Simulation summary

LaFAt$_{2}$ (R3m, no. 160), 2D sheet, 2 layers / HSE06+D3 / theoretical band gap E$_{g}$ 3.13 eV
(010) SrPt$_{2}$InSb surface (P2$_{1}$/m, no. 11), 4.5 Å film / DFT-HSE06 / theoretical band gap E$_{g}$ 0.00 eV
TiRuRhZn (F-43m), (110) surface, 10.6 Å film / DFT-r2SCAN / theoretical band gap E$_{g}$ 0.00 eV
Mg4SnGe3N8 (P1) / DFT-r2SCAN / theoretical band gap E$_{g}$ 2.75 eV
ZrSn$_{3}$Te$_{7}$S (Pm, no. 6) / HSE06+D3(BJ) / theoretical band gap E$_{g}$ 0.00 eV
Ti4GeSi (P4/mcc), (101) surface, 5.8 Å film / N12 / theoretical band gap E$_{g}$ 0.00 eV
(110) ScAgF$_{4}$ surface (P2$_{1}$/c, no. 14), 9.7 Å film / DFT-HSE06 / theoretical band gap E$_{g}$ 4.37 eV
(11-20) Ti$_{4}$SnC$_{2}$P surface (P-6m2, no. 187), 7.9 Å film / DFT-r2SCAN / theoretical band gap E$_{g}$ 0.00 eV
(110) Sr$_{3}$In$_{2}$As$_{4}$ surface (C2/m, no. 12), 12.1 Å film / GW (G0W0 from r2SCAN) / theoretical band gap E$_{g}$ 1.83 eV
RaSnF6(11-20) slab (R-3), 3.8 Å film / DFT-HSE06 / theoretical band gap E$_{g}$ 7.79 eV
(100) FrAuI$_{2}$Cl surface (I4/mmm, no. 139), 4.1 Å film / HISS / theoretical band gap E$_{g}$ 2.01 eV
niobium disulfide (Cm, no. 8) / r2SCAN+rVV10 / theoretical band gap E$_{g}$ 0.00 eV; vs experiment: NbS2 (P63/mmc): band gap 0 eV (a metal, no gap)
Sc3C (R-3m), (11-20) surface, 9.8 Å film / optB88-vdW / theoretical band gap E$_{g}$ 0.00 eV
(100) ordered ZnS$_{0.6}$Se$_{0.4}$ surface (Imm2, no. 44), 3.9 Å film / DFT-r2SCAN / theoretical band gap E$_{g}$ 3.18 eV
PdAuAl4 (P4/mmm), (101) surface, 13.7 Å film / DFT-HSE06 / theoretical band gap E$_{g}$ 0.00 eV
Ca$_{2}$CdO$_{3}$, slab model of the (001) surface, about 10 Å thick ({110} on the underlying cubic axes), with Sr for the outermost Ca / rMGGAC / theoretical band gap E$_{g}$ 1.77 eV